{"compound": "TiWRu2N2", "space_group": "P4mm", "method": "LDA", "volume per atom [Å^3/atom]": 11.5}
{"compound": "rock-salt HfN", "space_group": "Fm-3m", "method": "RPBE", "volume per atom [Å^3/atom]": 11.9, "observed": "volume = 11.53 Å³/atom (diffraction)"}
{"compound": "Ga3B2P3Sb2", "space_group": "R3m", "system": "under 4 GPa", "method": "PET-OMAD-S (machine-learned potential)", "volume per atom [Å^3/atom]": 18.3}
{"compound": "Mg3STe2", "space_group": "P-3m1", "method": "PBEsol", "volume per atom [Å^3/atom]": 22.8}